First-principles data

Compound & Symmetry & System & Theory & Remark & Result & experimental value \\
\hline
AlGaSb$_{2}$ & Cm & -1.6% uniaxial strain along [001] & DFT (LDA) & doubtful: the gap is so narrow that the bands may be inverted & directionally averaged hole effective mass (harmonic mean) 0.130 m0 & - \\
CaF$_{2}$ (calcium fluoride) & Fm$\bar{3}$m & +2.4% biaxial strain in the (001) plane & HSE06@PBE & - & calculated minimum direct band gap 9.411 eV & unstrained CaF2 (Fm-3m): smallest direct gap = 12.1 eV (far-UV reflectance) \\
BaPbO2 & R-3m & - & AM05 & - & V/N 24.6 A^3/atom & - \\
SnSi$_{7}$ & R3 & at 3 GPa & DFT-PBEsol & - & lowest ω$_{opt}$(Γ) (< 0 if imaginary) 51.32 cm^-1 & - \\
Ag7Cd & Cmmm & +2% biaxial strain in the (010) plane, other dimensions held & DFT (LDA) & - & N(E) within ~0.2 eV of E$_{F}$ 0.259 states/eV per atom; average in-plane stress (tensile positive) 4.870 GPa & - \\
Sn$_{3}$HfO$_{8}$ & P2/m & - & MACE-MPA-0 (machine-learned potential) & - & E$_{f}$ -2.29 eV/atom & - \\
Au$_{2}$LiNaGe$_{2}$ & Imm2 & +1.6% biaxial strain in the (100) plane & DFT-PBEsol & - & V/N 19.0 A^3/atom & - \\
Zr$_{2}$HfCN$_{2}$ & P3m1 & - & optB88-vdW & - & V/N 12.4 A^3/atom & - \\
ThOS (thorium oxysulfide) & P4/nmm & - & DFT-PBEsol & - & elastic stiffness constant C$_{33}$ 201.0 GPa; elastic stiffness constant C$_{44}$ 69.53 GPa; ν$_{H}$ 0.294; isotropic aggregate V$_{P}$ 5.182 km s⁻¹; shear sound speed (polycrystalline) 2.797 km s⁻¹; Debye temperature from elastic constants 359.5 K & - \\
Y$_{2}$LuN$_{3}$ & P$\bar{3}$m1 & - & MACE-MPA-0 (machine-learned potential) & - & incompressibility 160 GPa & - \\
KAs$_{4}$O$_{6}$I & P6/mmm & - & DFT-PBE & - & V/N 19.9 A^3/atom & volume = 18.35 Å³/atom (diffraction) \\
AlYPAs & R3m & - & DFT-PBEsol & without LO-TO splitting & highest Γ-point phonon frequency 394 cm^-1 & - \\
Al$_{2}$In$_{2}$S$_{5}$O & C2 & -2% uniaxial strain along [100] & HSE06@PBE & - & calculated band gap 1.71 eV & - \\
ZnO & F-43m & -1% biaxial strain in the (111) plane & DFT-PBE & - & calculated minimum direct band gap 0.708 eV & unstrained ZnO (zinc blende, F-43m): band gap = 3.27 eV \\
PbTaSbO6 & F-43m & - & DFT-PBE & doubtful & directionally averaged hole effective mass (harmonic mean) 1.726 m0 & - \\
Al3B5N8 & Amm2 & at 6 GPa & rev-vdW-DF2 & - & V/N 9.6 A^3/atom & - \\
V$_{5}$CN$_{4}$ & R$\bar{3}$m & at 9 GPa & PET-MAD-S 1.6 (machine-learned potential) & - & V/N 8.4 A^3/atom & - \\
Nb$_{2}$Ti$_{4}$CN$_{5}$ & P$\bar{3}$m1 & - & MACE-MPA-0 (machine-learned potential) & without LO-TO splitting & highest Γ-point phonon frequency 649 cm^-1 & - \\
NbTaAl$_{2}$Sr$_{4}$O$_{12}$ & I4/mmm & - & MACE-MPA-0 (machine-learned potential) & - & V/N 12.5 A^3/atom & - \\
Mn$_{4}$Pt$_{4}$CoFe$_{3}$ & Pmm2 & - & DFT-PBEsol & - & N(E) within ~0.4 eV of E$_{F}$ 1.077 states/eV per atom; spin polarization ratio near the Fermi energy -30.64 %; max. atomic spin moment m$_{s}$ 3.641 μ_B & - \\
CrSbS$_{3}$ (chromium antimony trisulfide) & P3m1 & - & rev-vdW-DF2 & - & calculated band gap 0.00 eV & CrSbS3 (Pnma): band gap = 0.9 eV (resistivity against temperature) \\
GaCuSSe & Cc & - & PBE+D4 & doubtful: the gap is so narrow that the bands may be inverted & directionally averaged hole effective mass (harmonic mean) 0.182 m0 & - \\
NiCoRu$_{2}$Si$_{8}$ & R$\bar{3}$m & - & SevenNet-0 (machine-learned potential) & without LO-TO splitting & highest Γ-point phonon frequency 318 cm^-1 & - \\
nitratine (sodium nitrate) & - & at 4 GPa & PET-OMat-S (machine-learned potential) & - & lowest ω$_{opt}$(Γ) (< 0 if imaginary) 59.64 cm^-1 & - \\
NbC (niobium monocarbide) & F$\bar{4}$3m & - & SevenNet-0 (machine-learned potential) & - & V/N 14.4 A^3/atom & NbC (Fm-3m): volume = 11.16 Å³/atom (diffraction) \\
SnAuCuAg & F$\bar{4}$3m & - & DFT-PBEsol & - & V/N 17.0 A^3/atom & - \\
B$_{3}$N$_{2}$P & Cm & +2.4% uniaxial strain along [010], other dimensions held & GFN1-xTB (tight binding) & - & directionally averaged hole effective mass (harmonic mean) 0.619 m0; strain energy per atom 7.865 meV/atom; uniaxial stress (+ tensile, − compressive) 13.02 GPa & - \\
La2FeAlO6 & P4/mmm & at 4.5 GPa & DFT-PBE & - & a-axis lattice constant 3.794 Å; lattice constant c 7.651 Å; ρ$_{calc}$ 6.886 g/cm^3; average nearest-neighbor distance 2.048 Å; shortest La–neighbor distance in the first coordination shell 2.683 Å; maximum first-shell bond length around lanthanum 2.696 Å & - \\
perovskite rubidium manganese fluoride & Pm$\bar{3}$m & - & DFT-PBEsol & - & E$_{f}$ -2.60 eV/atom & - \\
Ti$_{2}$CdGeO$_{6}$ & R3 & - & SevenNet-l3i5 (machine-learned potential) & - & elastic stiffness constant C$_{11}$ 179.7 GPa; elastic stiffness constant C$_{12}$ 93.70 GPa; elastic stiffness constant C$_{13}$ 46.99 GPa; elastic stiffness constant C$_{33}$ 77.05 GPa; elastic stiffness constant C$_{44}$ -3.17 GPa & - \\
Mn$_{3}$S$_{4}$ & Fd$\bar{3}$m & - & PET-OMat-S (machine-learned potential) & not the ground state; without LO-TO splitting & highest Γ-point phonon frequency 334 cm^-1 & - \\
InGa3AlP5 & R3m & - & DFT (LDA) & - & directionally averaged hole effective mass (harmonic mean) 0.244 m0 & - \\